First-principles data

According to r²SCAN, Sc₄Ta₃NbO₁₆ (No. 5) has a unit cell dimension a of 9.592 Å, a b of 11.40 Å, a unit-cell edge length c of 7.029 Å, a density of 6.322 g/cm3, a mean nearest-neighbour (NN) spacing of 1.949 Å and a β (conventional cell) of 132.9 °.
According to HSE06+D3, C11H8BrN3O (P-1) (at 3 GPa) has a unit cell dimension a of 5.606 Å, a b of 6.851 Å, a unit-cell edge length c of 12.90 Å, a density of 2.082 g/cm3, a mean nearest-neighbour (NN) spacing of 1.175 Å and a shortest Br–neighbor distance in the first coordination shell of 1.874 Å. Experimentally, C11H8BrN3O (P-1) has a = 5.84, b = 7.332, c = 13.336 Å (single crystal, 120 K, single-crystal X-ray diffraction, on the paper's own axes).
According to HSE06, Ba₂Sr₂PbGeS₈ (No. 6) has a unit cell dimension a of 7.002 Å, a b of 6.923 Å, a unit-cell edge length c of 8.561 Å, a density of 4.144 g/cm3, a mean nearest-neighbour (NN) spacing of 2.542 Å and a β (conventional cell) of 107.8 °.
At the r²SCAN level, Zr₂NiSbP (No. 194) shows a unit cell dimension a of 3.840 Å, a unit-cell edge length c of 14.43 Å, a density of 7.097 g/cm3, a mean nearest-neighbour (NN) spacing of 2.593 Å, a shortest Sb–neighbor distance in the first coordination shell of 2.906 Å and a longest Sb bond length in the first coordination shell of 2.906 Å.
At the r²SCAN level, Ca₂Au₂Ga₃Al (No. 8) (+3.6% [100] uniaxial strain) shows a unit cell dimension a of 10.70 Å, a b of 4.425 Å, a unit-cell edge length c of 6.784 Å, a density of 7.344 g/cm3, a mean nearest-neighbour (NN) spacing of 2.738 Å and a shortest Al–neighbor distance in the first coordination shell of 2.628 Å.
According to r²SCAN, PbGe₃C₂ (No. 156) ((11-20) in-plane biaxial strain of -0.75%) has a unit cell dimension a of 3.657 Å, a unit-cell edge length c of 9.111 Å, a density of 7.026 g/cm3, a mean nearest-neighbour (NN) spacing of 2.053 Å, a shortest Ge–neighbor distance in the first coordination shell of 1.942 Å and a longest Ge bond length in the first coordination shell of 2.200 Å.
At the r²SCAN level, HfZrTi₆Ge₄ (No. 38) shows a unit cell dimension a of 5.294 Å, a b of 5.292 Å, a unit-cell edge length c of 14.63 Å, a density of 6.865 g/cm3 and a mean nearest-neighbour (NN) spacing of 2.690 Å.
According to r²SCAN+rVV10, GeSe₂ (No. 92) has a unit cell dimension a of 6.166 Å, a unit-cell edge length c of 8.427 Å, a density of 4.780 g/cm3, a mean nearest-neighbour (NN) spacing of 2.354 Å and a d_min(Ge–any atom) of 2.354 Å. In experiments on GeSe2 (layered, α-GeS2 type, P21/c), the density is 4.39 g/cm³.